Calculated properties

Q: What does DFT-HSE06 give for RbLi2SbBr6 (R-3) (+0.8% biaxial strain in the (0001) plane)?
A: The volume per atom is 35.3 A^3/atom.

Task: estimate the DFT-r2SCAN result for monoclinic InTl₂Cs₃O₆ (#12).
Answer: volume per atom 17.9 A^3/atom

Task: estimate the DFT-r2SCAN result for trigonal ordered Sn₀.₅Ge₀.₅ (#164) (-0.8% biaxial strain parallel to (0001)).
Answer: volume per atom 28.7 A^3/atom

Task: estimate the GFN1-xTB (tight binding) result for trigonal AlGa₂PAs₂ (#156) (+0.75% biaxial strain parallel to (0001)).
Answer: volume per atom 23.1 A^3/atom

Task: estimate the PET-OMat-S+D3(BJ) (machine-learned potential) result for In2Al3P4As (Imm2).
Answer: volume per atom 22.6 A^3/atom

Task: estimate the DFT-PBEsol result for Tl2CaGeS4 (I-42m).
Answer: volume per atom 24.4 A^3/atom

Q: What does PET-OMat-S (machine-learned potential) give for orthorhombic PtCr₅ (#65)?
A: The volume per atom is 12.9 A^3/atom.

Q: What does MS-PBEl give for Nb2Au (P4/nmm)?
A: The volume per atom is 17.6 A^3/atom.

Task: estimate the DFT (LDA) result for tetragonal ordered Cs₀.₅K₀.₅CaAs (#99).
Answer: volume per atom 32.7 A^3/atom

Task: estimate the PET-OMAD-S (machine-learned potential) result for ScYN2 (P-3m1).
Answer: volume per atom 12.7 A^3/atom

Task: estimate the DFT-HSE06 result for LaRh2Si2N (I4/mmm).
Answer: volume per atom 15.7 A^3/atom

Task: estimate the rigid-ion Morse (force field) result for orthorhombic ordered Mg₀.₅Zn₀.₅O (#65) (+0.75% biaxial strain parallel to (001)).
Answer: volume per atom 12.5 A^3/atom

Task: estimate the HSE03 result for orthorhombic ordered TiTaSi₀.₂₅Ge₀.₇₅ (#38) (-1.2% biaxial strain parallel to (100)).
Answer: volume per atom 16.5 A^3/atom

Q: What does OFR2 give for tetragonal cadmium selenide (#136)?
A: The volume per atom is 29.7 A^3/atom.
In experiments on CdSe (P63mc), the volume is 28.05 Å³/atom (diffraction).

Q: What does DFT-r2SCAN give for WRuSiGe3 (Amm2)?
A: The volume per atom is 14.6 A^3/atom.

Q: What does DFT-r2SCAN give for monoclinic CuAuRb₂Se₂ (#12)?
A: The volume per atom is 34.3 A^3/atom.

Q: What does DFT-PBEsol give for monoclinic ordered ZnSnSb₀.₅P₁.₅ (#5)?
A: The volume per atom is 24.2 A^3/atom.

Q: What does DFT-r2SCAN give for hexagonal Ca₃BAsO₃ (#194)?
A: The volume per atom is 17.0 A^3/atom.

Q: What does MACE-MPA-0 (machine-learned potential) give for tetragonal Pd₃La₄O₈ (#139)?
A: The volume per atom is 15.0 A^3/atom.

Task: estimate the DFT-r2SCAN result for rhombohedral ordered Al₀.₅In₁.₅O₃ (#146).
Answer: volume per atom 11.5 A^3/atom

Q: What does MACE-MPA-0 (machine-learned potential) give for rhombohedral SiZrCN (#160)?
A: The volume per atom is 11.0 A^3/atom.

Q: What does DFT (LDA) give for chalcopyrite copper gallium sulfide?
A: The volume per atom is 18.0 A^3/atom.
Experiment gives it a volume of 18.75 Å³/atom (diffraction).

Task: estimate the r2SCAN+D3(BJ) result for chalcopyrite copper indium telluride.
Answer: volume per atom 29.8 A^3/atom
As measured, CuInTe2 (I-42d) has a volume of 29.33 Å³/atom (diffraction).

Task: estimate the DFT-HSE06 result for monoclinic BiMg₂Ca₄AsSb₂ (#6).
Answer: volume per atom 29.0 A^3/atom

Q: What does DFT-r2SCAN give for orthorhombic rubidium hydrosulfide (#63) (-1% biaxial strain parallel to (001))?
A: The volume per atom is 25.6 A^3/atom.

Q: What does HISS give for tetragonal InIr₃V₂ (#123) (remark: doubtful: the cells may be in different spin or electronic states, so their differences needn't come from the stated change)?
A: The volume per atom is 14.6 A^3/atom.

Q: What does PET-MAD-S 1.6 (machine-learned potential) give for rhombohedral AlB₃P₄ (#160)?
A: The volume per atom is 13.5 A^3/atom.

Task: estimate the DFT-HSE06 result for tetragonal diiron boride (#140).
Answer: volume per atom 9.5 A^3/atom
In the lab, it shows a volume of 9.24 Å³/atom (diffraction).

Task: estimate the HISS result for orthorhombic IrPt (#59).
Answer: volume per atom 14.4 A^3/atom

Task: estimate the PET-MAD-S 1.6 (machine-learned potential) result for tetragonal ordered In₀.₂₅Ga₀.₂₅Al₀.₅N (#111).
Answer: volume per atom 11.8 A^3/atom

Q: What does DFT-PBEsol give for monoclinic In₂MgS₂Te₂ (#5)?
A: The volume per atom is 29.8 A^3/atom.

Q: What does DFT (LDA) give for monoclinic ordered Sn₀.₅Ge₀.₅SSe (#12)?
A: The volume per atom is 21.9 A^3/atom.